First-principles data

| Crystal | Symmetry | System | Method | Remark | Result | measured |
|---|---|---|---|---|---|---|
| Cr<sub>2</sub>SiO<sub>4</sub> | Fddd | - | rev-vdW-DF2 | - | spin contribution to the Cr magnetic moment 2.58 μ_B | - |
| Sr-åkermanite (Sr<sub>2</sub>MgSi<sub>2</sub>O<sub>7</sub>) | P-42<sub>1</sub>m | geometry optimized with r2SCAN | G0W0@HSE06 | - | calculated bandgap 8.18 eV | optical gap 7.29 eV (powder, 10 K, host exciton peak in synchrotron VUV excitation spectrum) |
| SrGeO<sub>3</sub> | Pm-3m | - | r2SCANh | of the electrons alone, at long wavelengths | n 2.00; birefringence Δn 0.000 | - |
| B1 KI | - | - | HSE06+D3 | - | unit cell dimension a 6.908 Å | a = 7.05 Å (298 K) |
| monoclinic Sr<sub>2</sub>CaWO<sub>6</sub> | - | geometry optimized with r2SCAN | evGW0 | - | calculated bandgap 5.55 eV | band gap 3.6 eV (powder, diffuse reflectance) |
| D88 Ti<sub>5</sub>Si<sub>3</sub> | - | - | revPBE+D3 | - | unit cell dimension a 7.319 Å; unit cell dimension c 4.991 Å | a = 7.47 Å (hP16) |
| Zn<sub>3</sub>As<sub>2</sub> | P4<sub>2</sub>/nmc | - | PBE | - | V/N 21.2 Å3/atom | volume 20.33 Å³/atom (diffraction) |
| Fe<sub>2</sub>P | P-62m | - | LAK | in its own antiferromagnetic order | total magnetic moment per atom 0.00 μB per atom | saturation moment per atom 0.9567 μB (hexagonal Fe2P type, magnetisation) |
| Sr<sub>3</sub>Cr<sub>2</sub>O<sub>8</sub> | R-3m | - | r²SCAN | - | unit cell dimension a 5.558 Å; unit cell dimension c 20.175 Å | a = 5.572, c = 20.172 Å (trigonal R-3m, 300 K, powder XRD) |
| zinc-blende GaSb | F-43m | - | r2SCAN+D3 | - | V/N 28.4 Å3/atom | - |
| B1 NaCl | - | - | r2SCAN+rVV10 | - | unit cell dimension a 5.567 Å | a = 5.628 Å (rock salt, native rock salt, trace KCl) |
| Co<sub>2</sub>SiO<sub>4</sub> | Pnma | - | vdW-DF2 | - | calculated bandgap 0.32 eV | - |